Hf3S3Se2Te in R3 by rVV10 → volume 25.4 Å³ per atom
hexagonal La2O3 in P-3m1 by PBEsol → G_VRH 43.65 GPa, Hill-averaged Young's modulus 117.2 GPa, C11 215.9 GPa, C12 130.7 GPa, C13 86.37 GPa, C33 133.3 GPa
(110) Ca₂PtAu surface in P4/mmm, 9.9 Å thick layer by PBEsol → specific surface energy 0.77 J/m^2
(100) Na₂Fe₂OSe₂ surface in I4/mmm, 4.0 Å thick layer by HSE12s (remark: doubtful) → EA 2.46 eV
(112̄0) LaZnPS surface in R3̄m, 6.5 Å thick layer by HISS (remark: doubtful: it includes the strain energy of another functional's geometry) → specific surface energy 0.59 J/m^2
Ca₂BiSbO₆ in R3, neutral Ca-on-Sb antisite defect (Ca(Sb)), cell size N_atoms = 40 by r2SCAN → mean radial shift ⟨Δr⟩ of the defect's first neighbours (negative if inward) 0.262 Å, maximum host-atom displacement 0.364 Å
InB₃P₂As₂ in Amm2 by PBEsol → DOS near EF (about ±0.4 eV) 0.076 states/eV per atom
chalcopyrite MgSiAs2 in I-42d, Cl substituting for As, 3.12% Cl by TM (remark: doubtful: the cell's symmetry or starting geometry may have kept it from a lower structure) → computed widest DOS gap near the Fermi level EF 0.538 eV, computed gap between the highest occupied and lowest unoccupied levels 0.300 eV [experiment: undoped MgSiAs2 (I-42d): band gap 1.83 eV]
Ta₂Nb₄C₃ in Cm, W substitutional on Nb (W(Nb)) (site 4 of 4), site fraction 1/12 by PBEsol → DOS near EF (about ±0.4 eV) 0.410 states/eV per atom
CoNiCu₂ in R3̄m by MACE-MPA-0 (machine-learned potential) → G_VRH 74.48 GPa, Hill-averaged Young's modulus 194.2 GPa, C11 304.8 GPa, C12 128.5 GPa, C13 80.53 GPa, C33 299.1 GPa
(101̄0) CsInBr₃ surface in R3̄, 7.0 Å thick layer by HSE06 → computed bandgap energy 2.00 eV
Pt₅ZnAs in P4/mmm, neutral Pt interstitial (Ptᵢ), 28-atom supercell, referenced to the pure elements by r²SCAN+D3(BJ)+SOC (remark: doubtful: it includes the strain energy of another functional's geometry) → defect formation energy 2.01 eV